Computed values

formula & space group & case & method & remark & highest Γ-point phonon frequency [cm-1] & measured \\
\hline
orthorhombic Y2ScNiCu2Al3 & Amm2 & - & SevenNet-l3i5 (machine-learned potential) & without LO-TO splitting & 309 & - \\
rhombohedral InGaZnO4 & R3m & (0001) in-plane biaxial strain of +2% & DFT (PBEsol) & without LO-TO splitting & 625 & - \\
tetragonal Tl2PtBr5F & I4mm & - & DFT (PBEsol) & without LO-TO splitting & 501 & - \\
SrPbF6 & Fm-3m & - & SevenNet-0 (machine-learned potential) & without LO-TO splitting & 497 & - \\
rhombohedral Cu3Si2 & R-3m & - & SevenNet-l3i5 (machine-learned potential) & without LO-TO splitting & 365 & - \\
Mg4Sb2O & I4/mmm & on the lattice of Mg4Bi2O & DFT (PBEsol) & without LO-TO splitting & 340 & - \\
rhombohedral Cd2HgBe2Te5 & R3m & - & SevenNet-0+D3(BJ) (machine-learned potential) & without LO-TO splitting & 436 & - \\
rhombohedral Ti2WAl3 & R-3m & - & DFT (PBEsol) & without LO-TO splitting & 557 & - \\
LuCoH6 & R-3m & - & SevenNet-l3i5 (machine-learned potential) & without LO-TO splitting & 2051 & - \\
NiAs-type NbS & - & (10-10) in-plane biaxial strain of +1.5% & r2SCAN meta-GGA & without LO-TO splitting & 364 & - \\
monoclinic Pb2Ge3C & Cm & - & MACE-MPA-0 (machine-learned potential) & without LO-TO splitting & 504 & - \\
monoclinic NaO3 & P2_1 & ε_[001] = +1%, uniaxial & r2SCAN meta-GGA & doubtful: the differences between the cells may be largely numerical noise or rounding; without LO-TO splitting & 1083 & - \\
tetragonal MgAg2GeSe4 & I-4 & ε_[100] = +1.6%, uniaxial & PET-MAD-S 1.6 (machine-learned potential) & without LO-TO splitting & 285 & - \\
trigonal Cu4SSeTe2 & P3m1 & (10-10) in-plane biaxial strain of +3% & DFT (PBEsol) & without LO-TO splitting & 287 & - \\
monoclinic Ag2AcLaSe4 & P2/m & - & SevenNet-l3i5 (machine-learned potential) & without LO-TO splitting & 148 & - \\
cubic Sr2Rh & Fm-3m & - & DFT (PBEsol) & without LO-TO splitting & 127 & - \\
monoclinic InAl2As2Sb & Pm & - & SOGGA11 & without LO-TO splitting & 369 & - \\
L12 TiRh3 & - & - & GAM & without LO-TO splitting & 235 & - \\
AgCuAl2S4 & I-42m & - & PET-OMAD-S (machine-learned potential) & without LO-TO splitting & 443 & - \\
rhombohedral Sb2Te3 & - & - & DFT-LDA & without LO-TO splitting & 167 & highest zone-centre phonon 166.4 cm⁻¹ (Raman) \\
Mg3Au2Zn & Cmmm & - & PET-OMat-S (machine-learned potential) & without LO-TO splitting & 255 & - \\
trigonal SnSi5 & P3m1 & - & DFT (PBEsol) & without LO-TO splitting & 482 & - \\
trigonal SrSnTeO6 & P312 & - & PET-OMat-S (machine-learned potential) & without LO-TO splitting & 647 & - \\
Ca2HgF6 & Immm & +2.4% biaxial strain in the (001) plane & DFT (PBEsol) & without LO-TO splitting & 356 & - \\
monoclinic Ga2S3 & Cc & -0.5% uniaxial strain along [010] & HSE06 hybrid DFT & without LO-TO splitting & 410 & unstrained Ga2S3 (Cc): highest zone-centre phonon 407 cm⁻¹ (powder, Raman scattering) \\
tetragonal MnCo5Sb & P4/mmm & - & DFT (PBEsol) & without LO-TO splitting & 301 & - \\
trigonal La3YS6 & P3m1 & (11-20) in-plane biaxial strain of -1.5% & r2SCAN meta-GGA & without LO-TO splitting & 297 & - \\
cubic Rb2NaHgF6 & Fm-3m & - & PET-MAD-S 1.6 (machine-learned potential) & without LO-TO splitting & 486 & - \\
PbSn2Se3 & P-3m1 & - & DFT (PBEsol) & without LO-TO splitting & 157 & - \\
monoclinic TaMoGe2Si2 & C2/m & - & DFT (PBEsol) & without LO-TO splitting & 350 & - \\
tetragonal Mg3Sc4Ir & P4/mmm & - & SevenNet-l3i5 (machine-learned potential) & without LO-TO splitting & 247 & - \\
orthorhombic Nb3V2Cr & Cmmm & (001) in-plane biaxial strain of +3.6% & DFT (PBEsol) & without LO-TO splitting & 257 & - \\